Computed values

Compound	Space group	System	Theory	Result	measured
calcite-type aluminium orthoborate	R-3c	-	r²SCAN+rVV10	modulus of elasticity in shear 156 GPa; Young's modulus 381 GPa	-
Zn5TeSe4	P3m1	-	r²SCAN+rVV10	modulus of elasticity in shear 28 GPa; Young's modulus 73 GPa	-
AlTaO4	Pbcn	(001) surface	r²SCAN+rVV10	IP 8.16 eV	-
MoNi8 intermetallic	I4/mmm	-	r2SCAN meta-GGA	computed energy gap 0.00 eV	-
Sc2AgHg	Fm-3m	-	r2SCAN meta-GGA	Fermi velocity (RMS average) 4.80 10⁵ m/s; plasma frequency along the a axis 4.57 eV; plasma frequency along the b axis 4.57 eV; unscreened plasma frequency along c 4.57 eV	-
platinum rhodium germanide (Pt2RhGe)	Fmmm	-	r²SCAN, from the Fermi surface	average Drude plasma frequency 3.09 eV	-
PbCd6O8	Fm-3m	-	HSE06 hybrid DFT	computed energy gap 1.28 eV	-
cesium mercury bromide (CsHgBr3)	P3_121	-	HSE06 hybrid DFT	computed min. direct gap 2.43 eV; computed fundamental gap including spin–orbit effects 2.08 eV	CsHgBr3 (trigonal noncentrosymmetric, P32): band gap 3.0 eV (powder, UV-vis diffuse reflectance)
MgNi4Zn8 intermetallic	I4/mmm	-	r2SCAN meta-GGA	bulk modulus 118 GPa	-
SbAs3Te6	P2_1/m	-	r²SCAN's bands fitted to HSE06's (with spin-orbit coupling)	SOC-included HSE06 gap of the input bands 0.54 eV	-
cubic nickel monoxide	-	-	r²SCAN+U	bulk modulus 213 GPa	bulk modulus 196 GPa (NaCl type, mean cation polyhedral modulus, equals crystal's by symmetry)
ordered Hf0.5Zr0.5Fe2	F-43m	(111) surface plane	r2SCAN meta-GGA	surface energy γ 2.48 J/m²	-